Calculated properties

ordered Ge₀.₈Si₀.₂ [I4̄m2] by DFT (LDA) (remark: without LO-TO splitting) → highest zone-center phonon 406 cm⁻¹
Ga₂HgCa₂O₆ [R3̄m] by MACE-MPA-0 (machine-learned potential) (remark: without LO-TO splitting) → highest zone-center phonon 729 cm⁻¹
TaSi₃C₂Ge₂ [Pm] by SevenNet-l3i5 (machine-learned potential) (remark: without LO-TO splitting) → highest zone-center phonon 822 cm⁻¹
HAlO₂ [Cmc2₁] by PBE+D3(BJ) (remark: without LO-TO splitting) → highest zone-center phonon 3074 cm⁻¹; vs experiment: highest zone-centre phonon = 3290 cm⁻¹ (boehmite, orthorhombic, powder, 300 K, FTIR)
TiSnPb₂O₆ [R3m] by DFT (PBEsol) (remark: without LO-TO splitting) → highest zone-center phonon 775 cm⁻¹
α-trimagnesium diantimonide, +0.8% uniaxial deformation along [0001] by DFT (PBEsol) (remark: without LO-TO splitting) → highest zone-center phonon 245 cm⁻¹
Si₅Ge₇ [P3] by PET-OMAD-S (machine-learned potential) (remark: without LO-TO splitting) → highest zone-center phonon 458 cm⁻¹
SnCuO₂, nanosheet by DFT (PBEsol) (remark: without LO-TO splitting) → highest zone-center phonon 580 cm⁻¹
Cd2HgS2Se [P3m1], +1.6% biaxial strain in the (0001) plane, other dimensions held by DFT (r2SCAN) (remark: without LO-TO splitting) → highest zone-center phonon 272 cm⁻¹
ordered Mg₀.₂₅Hg₀.₇₅S [Amm2] by PET-MAD-S 1.6 (machine-learned potential) (remark: without LO-TO splitting) → highest zone-center phonon 331 cm⁻¹
Ag5PS4I2 [Amm2], +1% biaxial strain in the (001) plane by DFT (PBEsol) (remark: without LO-TO splitting) → highest zone-center phonon 490 cm⁻¹
VTaN₂ [Pmm2], -2% uniaxial deformation along [100] by DFT (PBE) (remark: without LO-TO splitting) → highest zone-center phonon 631 cm⁻¹